[HSE12s] VMo₃S₈ (space group Cmcm): computed energy band gap = 0.0 eV
[DFT-PBEsol] InLiLaCa (space group P4/nmm): near-Fermi-level density of states (DOS, window half-width ≈ 0.4 eV) = 0.920 states/eV per atom, energy difference ΔE with respect to the F4̄3m ordered configuration = 28.61 meV per atom
[DFT-HSE06] Ni₂NbTaSi₂ (space group Pmn2₁), at p = 12 GPa: computed energy band gap = 0.0 eV
[PET-MAD-S 1.6 (machine-learned potential)] Al₃In₄P₅As₂ (space group R3m): bulk elastic modulus = 67 GPa
[optB88-vdW] Sn₂NbSe₆ (space group C2/m): near-Fermi-level density of states (DOS, window half-width ≈ 0.2 eV) = 0.252 states/eV per atom
[DFT-HSE06] Zn₄Lu₃Si₂ (space group P6̄2m): ΔEf = -0.6 eV atom⁻¹
[rSCAN] scheelite-type VYO₄, -4.5% strain applied along the [001] axis (remark: doubtful): effective mass of electrons = 3.34 m_e
[DFT-HSE06] AgMn2SbTe4 (space group I-42m), on the lattice of AgCu2SbTe4: net magnetization = 1.2 μ_B/atom
[HSE06+BSE] α-CF₄ (space group C2/c), at p = 1.5 GPa: Eb (lowest direct exciton) = 3.383 eV, EX (lowest bright state) = 9.836 eV, refractive index at 589 nm including excitonic effects = 1.371
[PET-MAD-S 1.6 (machine-learned potential)] Al₂Nb₃ (space group P4/mbm) (remark: without LO-TO splitting): maximum zone-center phonon frequency (no LO-TO splitting) = 486 cm⁻¹
[DFT-PBEsol] Zr2Si3Ge (space group Amm2), on the lattice of W2Si3Ge: computed energy band gap = 0.0 eV
[EV93] hexagonal SnMn₃, at p = 2 GPa: net magnetization = 2.5 μ_B/atom
[DFT-PBEsol] Hf₂NbCr₃N₆ (space group P3m1): ΔEf = -1.1 eV atom⁻¹
[DFT-HSE06] Cu₂La₂O₅ (space group Pbam), ε_biax = +1.2% in the (001) plane: atomic volume = 13 Å³ per atom; vs lab value: unstrained Cu2La2O5 (Pbam): volume = 12.44 Å³/atom (10 K, diffraction)
[PBEsol+DMFT] CoPdPtFe (space group I4̄m2): computed energy band gap = 0.0 eV
[DFT-HSE06] Ir₄Co₄RhHf₃ (space group P2/m): computed energy band gap = 0.0 eV
[rev-vdW-DF2] Zr₂HfS₅Te (space group P1), P1 atomic arrangement with 44% mixed pairs: ΔEf = -1.6 eV atom⁻¹
[DD-r2SCANH] C2H7N3S2 (space group P-1): computed lowest direct band-gap energy E_dir = 3.663 eV
[DFT-PBEsol] PdAgSn4 (space group P4/mmm): lowest optical phonon frequency at Γ (imaginary shown as negative) = 48.02 cm⁻¹
[rVV10] C₇H₈S (space group P2₁): computed lowest direct band-gap energy E_dir = 3.388 eV
[PET-MAD-S 1.6 (machine-learned potential)] MgPo (space group F4̄3m): ΔEf = -0.8 eV atom⁻¹
[DFT-r2SCAN] zinc blende AlP: atomic volume = 21 Å³ per atom
[optB88-vdW] SiH₄ (space group I4̄3m), at p = 1 GPa: directionally averaged hole effective mass (harmonic mean) = 1.035 m_e
[DFT-PBEsol] Ca₃BaSe₄ (space group I4/mmm): energy difference ΔE with respect to the P4/mmm ordered configuration = 5.266 meV per atom, directionally averaged hole effective mass (harmonic mean) = 0.414 m_e
[PET-OMat-S (machine-learned potential)] NaHg2AlS4 (space group I-42m): lowest optical phonon frequency at Γ (imaginary shown as negative) = 15.60 cm⁻¹
[DFT-PBEsol] Fe₂MnSiGe (space group P2/m): computed energy band gap = 0.0 eV
[SevenNet-l3i5 (machine-learned potential)] Ca2ScIn9 (space group I4/mmm): stiffness matrix element C44 = 12.37 GPa, Voigt-Reuss-Hill Poisson ratio ν_VRH = 0.376, polycrystalline longitudinal sound velocity = 2.923 km s⁻¹, speed of sound (shear waves, polycrystal) = 1.304 km s⁻¹, Debye temperature derived from elastic moduli = 149.2 K
[DSH] Ga₂SiGeO₆ (space group P31m), at p = 12 GPa: computed lowest direct band-gap energy E_dir = 6.966 eV
[DFT-HSE06] Rb2TlAuH6 (space group Fm-3m): near-Fermi-level density of states (DOS, window half-width ≈ 0.2 eV) = 0.148 states/eV per atom
[DFT-r2SCAN] AlIn₂As₂Sb (space group P3̄m1): ΔEf = -0.1 eV atom⁻¹
[vdW-DF-C09] In₂Ni₃Te₂ (space group C2/m), ε_biax = +1% in the (100) plane: near-Fermi-level density of states (DOS, window half-width ≈ 0.2 eV) = 0.516 states/eV per atom, strain energy = 1.669 meV per atom, mean biaxial stress (tension positive) = 1.183 GPa
[SCAN+rVV10] Al4SnSb2Se (space group I-42m), on the lattice of Ga4SnSb2Se: computed energy band gap = 1.2 eV